According to HSE12s, the (112̄0) surface of CsGeBiBr₆ (space group P312, #149) (10.9 Å thick film) has an electron affinity of 3.40 eV.
At the r2SCAN level, I substituting for Te (site 3 of 4) in MgZn6S3Te4 (space group Cm) (1 in 12) (remark: doubtful) shows a substitution energy of 1.28 eV.
In the lab, ZnTe (P63mc) shows a band gap of 2.3 eV (nanostructure, micro-photoluminescence of single nanowires at room temperature). At the HSE06 level, Au substituting for Zn in wurtzite ZnTe (space group P63mc) (1 in 18) shows a computed widest gap near the Fermi level of 1.956 eV and a computed gap between filled and empty levels of 0.000 eV.
According to PET-OMat-S (machine-learned potential), Mg substituting for Ni in PdNiGe (space group P4/nmm) (1 in 8) has a substitution energy of 1.05 eV.
According to HSE06, the (010) surface of AlScO₃ (space group P2₁/m, #11) (8.1 Å thick film) has a computed smallest direct gap of 5.039 eV.
According to SevenNet-0 (machine-learned potential), Y₂RbCsSe₄ (space group P6̄m2, #187) has a shear modulus (Hill average) of 16.35 GPa, a Young's modulus (Hill average) of 42.14 GPa, an elastic constant C11 of 55.46 GPa, an elastic constant C12 of 22.88 GPa, an elastic constant C13 of 21.40 GPa and an elastic constant C33 of 56.38 GPa.
According to r2SCAN, Cd on the Ag site (next to 12 Ag) in Ag₄Pt (space group R3̄m, #166) (on 1 of 28 sublattice sites) has a lattice constant a of 2.851 Å, a lattice constant c of 35.63 Å, a mean distance from the doped site to its 12 nearest neighbours of 2.894 Å and a change in volume per atom of 0.397 %.
According to r2SCAN+D3(BJ), a neutral Te vacancy in ScAgTe2 (space group P-421m) (32-atom cell, from the pure elements) has a formation energy of 2.62 eV.